{"compound": "Ba2Cu2ZnO2S2", "space_group": "I4/mmm", "method": "PBEsol", "formation enthalpy [eV atom⁻¹]": -1.48}
{"compound": "tetragonal CrRu4", "space_group": "I4/m", "method": "SevenNet-l3i5 (machine-learned potential)", "bulk modulus [GPa]": 294}
{"compound": "triclinic TaNb2MoC4", "space_group": "P-1", "system": "chemically ordered, P-1", "method": "PBEsol", "formation enthalpy [eV atom⁻¹]": -0.48}
{"compound": "monoclinic TiNiCu2", "space_group": "P2_1/m", "system": "+0.5% (001) biaxial strain", "method": "PET-OMAD-S (machine-learned potential)", "atomic volume [A^3/atom]": 12.3}
{"compound": "Co3Au3Ag2", "space_group": "Pm", "method": "MACE-MPA-0 (machine-learned potential)", "formation enthalpy [eV atom⁻¹]": 0.29}
{"compound": "LiBa4Nb3O12", "space_group": "Im-3m", "method": "PBEsol", "remark": "without LO-TO splitting", "top zone-centre optical mode [cm⁻¹]": 786}
{"compound": "rhombohedral ordered Cd0.25Hg0.75S", "space_group": "R3m", "system": "+2.4% [1-100] uniaxial strain, lateral dimensions fixed", "method": "PBEsol", "strain energy Es [meV per atom]": 3.721, "applied uniaxial stress (σ > 0 for tension) [GPa]": 2.083}
{"compound": "rhombohedral Ca2Pd3As", "space_group": "R-3m", "method": "PET-OMat-S (machine-learned potential)", "remark": "without LO-TO splitting", "top zone-centre optical mode [cm⁻¹]": 220}
{"compound": "rhombohedral Ca3FeRuO8", "space_group": "R3m", "method": "PBEsol", "remark": "doubtful", "formation enthalpy [eV atom⁻¹]": -1.90}
{"compound": "orthorhombic ordered CdSe0.8Te0.2", "space_group": "Immm", "method": "HSE06", "theoretical energy band gap [eV]": 0.00, "experiment": "CdSe0.8Te0.2 (alloy, P63mc): band gap = 1.56 eV (film, optical absorption)"}
{"compound": "tetragonal Lu3PdNi2", "space_group": "P4/mmm", "system": "-1% (100) biaxial strain", "method": "r²SCAN+rVV10", "density of states within about 0.2 eV of the Fermi energy [states/eV per atom]": 0.557, "strain energy Es [meV per atom]": 1.923, "average in-plane stress (tensile positive) [GPa]": -1.772}
{"compound": "monoclinic La2Mo2C3", "space_group": "C2/m", "system": "+1.5% (100) biaxial strain", "method": "r²SCAN", "theoretical energy band gap [eV]": 0.00}
{"compound": "rhombohedral AuAlSe2", "space_group": "R-3m", "method": "vdW-DF2", "remark": "without LO-TO splitting", "top zone-centre optical mode [cm⁻¹]": 322}
{"compound": "monoclinic ordered Sn0.5Ge0.5Bi2Te4", "space_group": "C2/m", "method": "r²SCAN+rVV10", "formation enthalpy [eV atom⁻¹]": -0.23}
{"compound": "monoclinic Ni3Ag2PtCu9", "space_group": "Cm", "method": "PBEsol", "crystallographic density Dx [g cm⁻³]": 10.47, "nearest-neighbor distance averaged over all atoms [Å]": 2.503, "lattice constant a [Å]": 4.534, "unit-cell parameter b [Å]": 7.858, "c [Å]": 10.43, "conventional-cell β [°]": 98.29}
{"compound": "rhombohedral PtPdGe2Si2", "space_group": "R-3m", "method": "LDA (VWN)", "theoretical energy band gap [eV]": 0.00}